DFT results

YRh2Si2 (space group I4/mmm), V_Y^0 center
functional: r²SCAN
net moment change per monovacancy (ΔM_vac): 0.00 μ_B

Ca2GeO4 (space group Pbam)
functional: HSE06
volume: 11.8 Å^3/atom
observed: Ca2GeO4 (Pnma): volume 14.46 Å³/atom (295 K, diffraction)

LiSr15(O2)16 (space group Cm)
functional: r²SCAN0
E_form: -1.97 eV per atom

rutile GeO2
functional: r²SCAN
E_form: -1.82 eV per atom
observed: formation enthalpy -580.1 kJ/mol (298.15 K)

ordered NbPtIn0.75Ga0.25 (space group Pmm2)
functional: r²SCAN+rVV10
magnetization M: 0.00 μB per atom

Pt3Cu2B (space group Cmcm)
functional: r²SCAN+D4
density: 16.06 g/cm³
energy relative to competing phases: 27 meV/atom
N(EF): 0.29 per eV per atom

Nb2B3 (space group Cmcm)
functional: r²SCAN
magnetization M: 0.00 μB per atom

Ti12Mo4N15 (space group P4/mmm)
functional: r²SCAN
bulk elastic modulus: 305 GPa

ordered Rb0.5Li0.5CaI3 (space group P-1)
functional: r²SCAN+rVV10
bulk elastic modulus: 17 GPa

LaTeI (space group Pnma)
functional: r²SCAN+rVV10
E_form: -1.80 eV per atom

ZnHf(BO3)2 (space group R-3)
functional: HSE06
volume: 9.9 Å^3/atom

LiB20N20 (space group P-1)
functional: r²SCAN+D4
volume: 8.7 Å^3/atom